Calculated properties

Within r2SCAN+rVV10, BiNi in P6$_{3}$/mmc (lattice parameters set to BiPd values) is found to have a DOS near E$_{F}$ (about ±0.2 eV) of 0.697 states/eV per atom, a mean Fermi velocity ⟨v$_{F}$⟩ of 5.713 10⁵ m/s and a maximum spin magnetic moment on a single atom of 0.005 μB.
A two-dimensional structure of WMoS$_{4}$ (+2.25% equibiaxial in-plane strain) was studied in LDA, where its min. optical phonon freq. at Γ (imag. as negative) equals 139.0 cm⁻¹.
CrAlB$_{3}$ in Cm (biaxially strained by -2% in the (001) plane) was studied in PBEsol, where its E$_{strained}$ − E$_{unstrained}$ equals 12.71 meV per atom and its half-trace of the in-plane stress tensor (compression negative) equals -11.63 GPa.
Within PBE, Fe5Mn3 in Cmmm (remark: doubtful) is found to have a magnetic moment of 1.60 Bohr magnetons per atom.
O3-type NaRuO$_{2}$ (-4.5% uniaxial deformation along [0001], cell otherwise fixed) was studied in PET-OMat-S+D3(BJ) (machine-learned potential) (remark: without LO-TO splitting), where its top zone-centre optical mode equals 511 cm⁻¹.
anatase-type SnO$_{2}$ ((001) in-plane biaxial strain of +2.4%, no out-of-plane cell relaxation) was studied in PBEsol (remark: without LO-TO splitting), where its top zone-centre optical mode equals 654 cm⁻¹. In the lab, unstrained SnO2 (P42/mnm) shows a highest zone-centre phonon of 781 cm⁻¹ (Raman).
Within HSEsol, ZnHgSe$_{2}$ in P$\bar{4}$m2 is found to have a calculated E$_{g}$^dir of 0.911 eV.
W7Mo in C2/m (+1.2% biaxial strain in the (001) plane) was studied in EAM (force field), where its E$_{strained}$ − E$_{unstrained}$ equals 7.633 meV per atom and its half-trace of the in-plane stress tensor (compression negative) equals 6.342 GPa.
Ni$_{3}$Sn$_{2}$Sb$_{2}$ in C2/m (biaxially strained by +1% in the (100) plane) was studied in PET-OMAD-S (machine-learned potential), where its E$_{strained}$ − E$_{unstrained}$ equals 1.690 meV per atom and its half-trace of the in-plane stress tensor (compression negative) equals 1.483 GPa.
Within HSE06+D3(BJ), a sheet of Bi2Sb2SeTe5 is found to have an ionization potential of 5.37 eV.
Within PBE+D3(BJ), CaMgCd$_{2}$Cl$_{8}$ in P2/m is found to have a lattice parameter along the a axis of 6.649 angstrom, a lattice constant b of 3.847 angstrom, a unit-cell edge length c of 11.88 angstrom, a crystallographic density D$_{x}$ of 3.188 g/cc, an average nearest-neighbour interatomic distance of 2.607 angstrom and a cell angle beta (conventional cell) of 100.8 deg.
Li2TiMoO6 in R-3, no. 148 was studied in LDA, where its calculated VBM–CBM gap equals 1.72 eV.
Within PBE, TiAl in P-6m2 is found to have a lattice parameter along the a axis of 2.882 angstrom, a unit-cell edge length c of 4.644 angstrom, a crystallographic density D$_{x}$ of 3.720 g/cc, an average nearest-neighbour interatomic distance of 2.857 angstrom and a closest interatomic contact involving aluminum of 2.857 angstrom. Experimentally, TiAl (P4/mmm) has a density of 3.9 g/cm³.
RuNiSi$_{4}$ in R$\bar{3}$m was studied in PBEsol, where its average volume per atom equals 14.0 Å³ per atom.
CrSe$_{3}$ in Ama2 was studied in PBE+D3(BJ) (remark: doubtful), where its crystallographic density D$_{x}$ equals 5.141 g/cc, its average nearest-neighbour interatomic distance equals 2.216 angstrom, its lattice parameter along the a axis equals 5.881 angstrom, its lattice constant b equals 10.34 angstrom, its unit-cell edge length c equals 6.136 angstrom and its average distance from the Se site to the atoms in its nearest-neighbour shell equals 2.243 angstrom.
Within LDA, GeSi$_{3}$O$_{8}$ in C2/m (biaxially strained by -0.5% in the (100) plane) is found to have a calculated VBM–CBM gap of 3.56 eV.